We ran PET-OMat-S (machine-learned potential) on copper cobalt telluride (CuCo5Te8) (space group No. 216) and found that its polycrystalline longitudinal sound velocity is 3.831 km/s, its polycrystalline shear wave velocity is 1.950 km/s and its ΘD (elastic) is 233.8 K.

When Hg3SeTe2 (space group No. 21) is calculated with GGA-PBEsol, the formation energy is -0.16 eV atom⁻¹.

When Mg2SeTe (space group No. 31) is calculated with GGA-PBEsol, the bulk modulus is 41 GPa.

When Mn3Fe2Ni5 (space group P4/mmm) is calculated with PET-OMat-S (machine-learned potential), the formation energy is -0.02 eV atom⁻¹.

When lithium tantalum niobium oxide (Li2TaNbO6) (space group No. 148) (+1.6% isotropic strain within the (0001) plane) is calculated with TPSS, the electron effective mass is 0.61 m₀.

We ran GGA-PBE on molybdenum chromium nitride (Mo3CrN4) (space group No. 10) (+3% biaxial (001) strain at constant perpendicular cell length) (remark: doubtful) and found that its near-Fermi-level density of states (DOS, window half-width ≈ 0.2 eV) is 0.564 states/eV per atom, its E_strain is 38.91 meV per atom and its average in-plane stress (tensile positive) is 20.00 GPa.

When scandium indium aluminum nitride (Sc3In2AlN6) (space group No. 12) is calculated with GGA-PBEsol, the length of lattice vector a is 10.54 Å, the unit-cell edge length b is 3.174 Å, the cell parameter along the c axis is 8.890 Å, the D_calc is 5.871 g/cc, the nearest-neighbor distance averaged over all atoms is 2.180 Å and the conventional-cell β is 115.2 degrees.

We ran optB88-vdW on CuBiCl4 (space group C2/m) and found that its electron effective mass is 0.69 m₀.

When cesium lead chloride (CsPbCl3) (space group No. 62) is calculated with GGA-PBEsol, the D_calc is 4.577 g/cc, the nearest-neighbor distance averaged over all atoms is 2.940 Å, the length of lattice vector a is 9.192 Å, the unit-cell edge length b is 4.402 Å, the cell parameter along the c axis is 16.01 Å and the minimum distance from Pb to any other atom is 2.703 Å. In the lab, it shows a density of 4.24 g/cm³ (orthorhombic, 298 K) and a = 7.899, b = 11.246, c = 7.896 Å (orthorhombic perovskite (GdFeO3-type), 300 K, Pnma setting, powder XRD, on the paper's own axes).

We ran r2SCAN+D3(BJ)-ATM on lutetium tantalate (LuTaO4) (space group No. 13) and found that its average volume per atom is 11.8 Å3/atom. As measured, it has a volume of 11.92 Å³/atom (diffraction).

When SSeSnZn (space group No. 187) (under 2 GPa pressure) is calculated with rev-vdW-DF2, the length of lattice vector a is 3.833 Å, the cell parameter along the c axis is 16.66 Å, the D_calc is 4.622 g/cc, the nearest-neighbor distance averaged over all atoms is 2.474 Å, the shortest S–neighbor distance in the first coordination shell is 2.224 Å and the distance from S to its farthest first-shell neighbor is 2.224 Å.

We ran PET-OMat-S (machine-learned potential) on indium gallium oxide (InGa3O6) (space group No. 8) and found that its average volume per atom is 11.9 Å3/atom.